First-principles data

Task: estimate the PET-OMAD-S (machine-learned potential) result for hexagonal Sc$_{2}$CuSnN$_{4}$ (P-6m2, no. 187) (remark: without LO-TO splitting).
Answer: highest zone-center phonon 669 cm⁻¹

Q: What does DFT (PBEsol) give for insoluble anhydrite (calcium sulphate)?
A: The lattice constant a is 6.994 Å, the lattice constant b is 6.183 Å, the lattice constant c is 7.003 Å, the density is 2.986 g/cm³, the mean distance to the nearest neighbour is 1.627 Å and the shortest distance from Ca to its first shell of neighbours is 2.339 Å.
Measurements on it find a = 6.996 Å (295 K, Guinier X-ray powder diffraction, on the paper's own axes) and a density of 3 g/cm³ (anhydrite, from specific gravity).

Task: estimate the DFT (PBEsol) result for tetragonal Sr$_{2}$TiRuO$_{6}$ (I4/m, no. 87) (lattice fixed to that of Sr$_{2}$ZrRuO$_{6}$).
Answer: calculated band gap 0.00 eV

Q: What does DFT (PBE) give for orthorhombic Ti$_{3}$VO$_{8}$ (C222, no. 21) (under uniaxial strain of -3% in the [100] direction, other dimensions fixed) (remark: doubtful)?
A: The density of states within about 0.4 eV of the Fermi level is 0.271 states/eV per atom and the spin polarisation near the Fermi level is 89.47 %.

Task: estimate the WC result for cubic ordered Mg$_{0.75}$Zn$_{0.25}$O (Pm-3m, no. 221).
Answer: calculated band gap 2.08 eV

Task: estimate the RPBE result for AuNiIn (P63/mmc).
Answer: calculated band gap 0.00 eV

Task: estimate the MACE-MPA-0 (machine-learned potential) result for LaSc2AlO6 (R32) (remark: without LO-TO splitting).
Answer: highest zone-center phonon 669 cm⁻¹

Task: estimate the rev-vdW-DF2 result for monoclinic ordered Sn$_{0.75}$Ge$_{0.25}$O (C2/m, no. 12) (+1.5% [001] uniaxial strain).
Answer: electron effective mass 0.31 electron masses

Q: What does HSE06 hybrid DFT give for trigonal Ge$_{5}$Si$_{7}$ (P3m1, no. 156) (-1% [1-100] uniaxial strain)?
A: The calculated band gap is 0.62 eV.

Task: estimate the DFT (PBEsol) result for tetragonal MgLu$_{2}$O$_{4}$ (I4/mmm, no. 139).
Answer: density 9.102 g/cm³, mean distance to the nearest neighbour 1.996 Å, lattice constant a 3.731 Å, lattice constant c 11.49 Å and mean distance from the Lu site to its first shell of neighbours 2.097 Å

Task: estimate the r2SCAN meta-GGA result for rhombohedral InBNSb (R3m, no. 160) (remark: doubtful: it includes the strain energy of another functional's geometry).
Answer: formation energy 0.03 eV per atom

Q: What does WC give for tetragonal PdMnSb (I-4m2, no. 119) (remark: not the ground state)?
A: The calculated band gap is 0.00 eV.

Task: estimate the DFT (PBE) result for tetragonal SnZnS$_{2}$ (P4/mmm, no. 123).
Answer: density 5.396 g/cm³, mean distance to the nearest neighbour 2.882 Å, lattice constant a 3.371 Å, lattice constant c 6.721 Å and mean distance from the S site to its 14 nearest neighbours 3.111 Å

Q: What does MACE-MPA-0 (machine-learned potential) give for orthorhombic Hf$_{2}$ZrCrN$_{4}$ (Pmm2, no. 25)?
A: The volume is 11.2 Å³ per atom.

Task: estimate the DFT (PBE) result for rhombohedral TiTaC$_{2}$ (R-3m, no. 166).
Answer: density of states within about 0.2 eV of the Fermi level 0.300 states/eV per atom

Task: estimate the DFT (PBEsol) result for orthorhombic Hf$_{3}$GeO$_{8}$ (Cmmm, no. 65).
Answer: formation energy -3.02 eV per atom

Q: What does DFT-LDA give for cubic CsO$_{4}$Cl (remark: doubtful)?
A: The hole mass (harmonic mean over directions) is 3.213 m_e.

Q: What does PET-OMat-S (machine-learned potential) give for PtIr2NiSi4 (Pm)?
A: The formation energy is -0.66 eV per atom.

Task: estimate the DFT (PBE) result for body-centered cubic titanium.
Answer: lattice constant a 3.250 Å, density 4.632 g/cm³, mean distance to the nearest neighbour 2.814 Å, shortest distance from Ti to its first shell of neighbours 2.814 Å and longest distance from Ti to its first shell of neighbours 2.814 Å
In experiments on it, a = 3.32 Å (bcc) and the density is 4.35 g/cm³ (β, bcc, high-temperature phase).

Task: estimate the PET-MAD-S 1.6 (machine-learned potential) result for YSc2InAs4 (I4/mmm).
Answer: elastic constant C44 30.80 GPa, Poisson's ratio (Hill average) 0.278, longitudinal speed of sound in a polycrystal 4.857 km/s, transverse speed of sound in a polycrystal 2.695 km/s and elastic Debye temperature 316.6 K

Q: What does PBE+D3(BJ) give for orthorhombic Mg$_{2}$ZnO$_{3}$ (Pmmm, no. 47) (external pressure of 3 GPa)?
A: The calculated band gap is 2.54 eV.

Q: What does optB88-vdW give for Ti8Si5Ge3 (C2/m) (-3% biaxial strain in the (100) plane) (remark: doubtful: the average over energy may be far from the value at the Fermi level itself, and can even change the other way)?
A: The density of states within about 0.4 eV of the Fermi level is 0.560 states/eV per atom.

Q: What does PET-OMAD-S (machine-learned potential) give for monoclinic Co$_{4}$HfZrSi$_{4}$ (C2/m, no. 12) (-0.75% equibiaxial strain in (100))?
A: The volume is 12.9 Å³ per atom.

Q: What does PET-OMat-S (machine-learned potential) give for cubic FeRhPdSn (F-43m, no. 216) (external pressure of 15 GPa)?
A: The volume is 14.4 Å³ per atom.